Computed values

PET-OMAD-S (machine-learned potential) gives ordered InAs$_{0.5}$Sb$_{0.5}$ [P3m1] (at 4.5 GPa) (remark: without LO-TO splitting) an ω$_{max}$(Γ) of 224 1/cm. PBE+D3 predicts that CaLi$_{4}$Se$_{2}$I$_{2}$ [P4/mmm] (remark: without LO-TO splitting) has an ω$_{max}$(Γ) of 449 1/cm. PET-MAD-S 1.6 (machine-learned potential) predicts that ordered InP$_{0.375}$As$_{0.25}$Sb$_{0.375}$ [P3m1] (remark: without LO-TO splitting) has an ω$_{max}$(Γ) of 313 1/cm. PBE+D3(BJ) gives Ta2Mo2O11 [R-3m] (remark: without LO-TO splitting) an ω$_{max}$(Γ) of 1027 1/cm. PBE gives AlScCu$_{2}$O$_{4}$ [C2/m] (remark: without LO-TO splitting) an ω$_{max}$(Γ) of 694 1/cm. PBEsol gives ordered Cd$_{0.5}$Zn$_{0.5}$Se [R3m] (at the lattice parameters of CdZnS$_{2}$) (remark: without LO-TO splitting) an ω$_{max}$(Γ) of 264 1/cm. PBEsol gives tetragonal titanium hydride (+1% biaxial strain in (110), no Poisson relaxation) (remark: without LO-TO splitting) an ω$_{max}$(Γ) of 1348 1/cm. PBE predicts that TaSiC$_{2}$ [P3m1] (remark: without LO-TO splitting) has an ω$_{max}$(Γ) of 835 1/cm. PBEsol gives ordered Ga$_{0.5}$Al$_{0.5}$P [R3m] (+3.6% (0001) biaxial strain) (remark: without LO-TO splitting) an ω$_{max}$(Γ) of 418 1/cm. PET-OMat-S (machine-learned potential) predicts that Pt5PdGe2Si [Amm2] (remark: without LO-TO splitting) has an ω$_{max}$(Γ) of 317 1/cm. LDA predicts that ordered Cd$_{0.5}$Zn$_{0.5}$S [P3m1] (remark: without LO-TO splitting) has an ω$_{max}$(Γ) of 341 1/cm. LDA gives ordered Hg$_{0.5}$Zn$_{0.5}$S [R3m] (+1% (0001) biaxial strain) (remark: without LO-TO splitting) an ω$_{max}$(Γ) of 337 1/cm. rVV10 predicts that ZnGeO2 [P4/nmm] (remark: without LO-TO splitting) has an ω$_{max}$(Γ) of 550 1/cm. SevenNet-l3i5 (machine-learned potential) gives Sn$_{2}$Si$_{7}$C [P1] (remark: doubtful: it relaxed to a cell whose proportions differ from the given one's by over 8%; without LO-TO splitting) an ω$_{max}$(Γ) of 645 1/cm. r²SCAN predicts that Pb2HfTiO6 [Pmm2] (+1% biaxial strain in the (001) plane) (remark: without LO-TO splitting) has an ω$_{max}$(Γ) of 711 1/cm. PBE+D3(BJ) gives GdOBr [P4/nmm] (remark: without LO-TO splitting) an ω$_{max}$(Γ) of 498 1/cm. MACE-MPA-0+D3(BJ) (machine-learned potential) gives ordered Mg$_{0.375}$Zn$_{0.625}$Te [Pm] (remark: without LO-TO splitting) an ω$_{max}$(Γ) of 271 1/cm. PBEsol gives BiPS4 [Cmcm] (remark: without LO-TO splitting) an ω$_{max}$(Γ) of 550 1/cm. Experiment gives unstrained C (diamond, Fd-3m) a highest zone-centre phonon of 1333 cm⁻¹ (single crystal, confocal micro-Raman). GFN1-xTB (tight binding) predicts that C (carbon) [R$\bar{3}$m] (-0.8% (0001) biaxial strain) (remark: without LO-TO splitting) has an ω$_{max}$(Γ) of 1555 1/cm. PET-OMAD-S (machine-learned potential) gives ordered Hf$_{0.8}$Ti$_{0.2}$N [C2/m] (remark: without LO-TO splitting) an ω$_{max}$(Γ) of 582 1/cm. MACE-MPA-0 (machine-learned potential) gives NaTlH$_{2}$O$_{2}$ [Pm] (remark: doubtful: it relaxed to a cell whose proportions differ from the given one's by over 8%; without LO-TO splitting) an ω$_{max}$(Γ) of 3766 1/cm. PBEsol gives TiGe3O8 [Immm] (on the lattice of SiGe3O8) (remark: without LO-TO splitting) an ω$_{max}$(Γ) of 914 1/cm. PBEsol gives NaZnO4 [P2/m] (remark: without LO-TO splitting) an ω$_{max}$(Γ) of 1044 1/cm. PBEsol gives ordered Sr$_{0.5}$Ca$_{0.5}$TiO$_{3}$ [P4mm] (remark: without LO-TO splitting) an ω$_{max}$(Γ) of 810 1/cm.